* B20 RuGe (#198): HSE12s theoretical bandgap 0.61 eV [measured: band gap 0.15 eV (B20 cubic, ceramic, electrical resistivity)]
* CaSnAs2 (#122): r2SCAN theoretical bandgap 1.22 eV
* L21 HfAu2In: HISS theoretical bandgap 0.00 eV
* Rb2NaIrO6 (#225): SCAN0 theoretical bandgap 2.02 eV
* CsTbS2 (#194): r2SCAN theoretical bandgap 1.29 eV
* chalcopyrite InGaP2 (I-42d): HSE06 theoretical bandgap 1.95 eV [measured: InGaP2 (alloy, F-43m): band gap 1.9 eV (295 K)]
* NbW3TiC5 (#156): LDA theoretical bandgap 0.00 eV
* ordered Cd0.25Zn0.75S (#160): HSE06 theoretical bandgap 2.68 eV [measured: Cd0.25Zn0.75S (alloy, P63mc): band gap 3.2 eV (film, optical absorption)]
* Ga5AlN4Sb2 (Pmm2): PBEsol theoretical bandgap 0.00 eV
* ScKSe2 (#160): HSE06 theoretical bandgap 2.52 eV
* aluminum selenide (Al2Se3) (#8): r2SCAN0 theoretical bandgap 3.07 eV [measured: Al2Se3 (defect wurtzite, P63mc): band gap 3.1 eV (300 K)]
* ZrAs2O6F2 (#164), at 6 GPa: r2SCAN+D3(BJ) theoretical bandgap 4.39 eV
* Zr2W3N5 (P-6m2), on the lattice of Ti2W3N5: HSE06 theoretical bandgap 0.00 eV
* Sc5InN6 (#164): B3PW91 theoretical bandgap 1.69 eV
* InGaSbP (#8): optB88-vdW theoretical bandgap 0.00 eV
* BaMgSO (#63): HSE06 theoretical bandgap 3.61 eV
* MgZnSi2SbP3 (P1): HISS theoretical bandgap 1.88 eV
* NaCdAs (F-43m): LC-ωPBE theoretical bandgap 4.48 eV
* pyroxene-type BiGaO3: B1WC theoretical bandgap 3.05 eV
* K3Ag2AuCl6 (C2/m): PBEsol+D3(BJ) theoretical bandgap 3.49 eV
* AgHgInS3 (#8): HSE06 theoretical bandgap 0.85 eV
* Be2Mg2STe3 (P-4m2): PBEsol theoretical bandgap 1.70 eV
* BaAg2TiF8 (P2/m), -0.75% biaxial strain in the (100) plane: TASK theoretical bandgap 2.34 eV
* LaAgZn2 (#160): WC theoretical bandgap 0.00 eV
* Au4SnIn (#65): HSE06 theoretical bandgap 0.00 eV
* WPd2Ag (P4/mmm), +0.75% biaxial strain in the (001) plane: r2SCAN theoretical bandgap 0.00 eV
* ZnInAlS4 (#82), +1.5% biaxial strain in the (100) plane: HSE06 theoretical bandgap 3.21 eV
* HgHf2Ti (#123), on the lattice of MgHf2Ti: HSE06 theoretical bandgap 0.00 eV
* ordered Mg0.75Cd0.25O (#129): HSE06 theoretical bandgap 2.82 eV
* Ga7P6Sb (#160), on the lattice of In7P6Sb: HSE06 theoretical bandgap 0.00 eV
* rutile tin dioxide (#136), -2.4% biaxial strain in the (100) plane: HSE06 theoretical bandgap 3.25 eV [measured: unstrained SnO2 (rutile, P42/mnm): band gap 3.8 eV (powder, UV-vis-NIR diffuse reflectance)]
* Ruddlesden-Popper Ba2SnO4 (I4/mmm): PBEsol0 theoretical bandgap 5.35 eV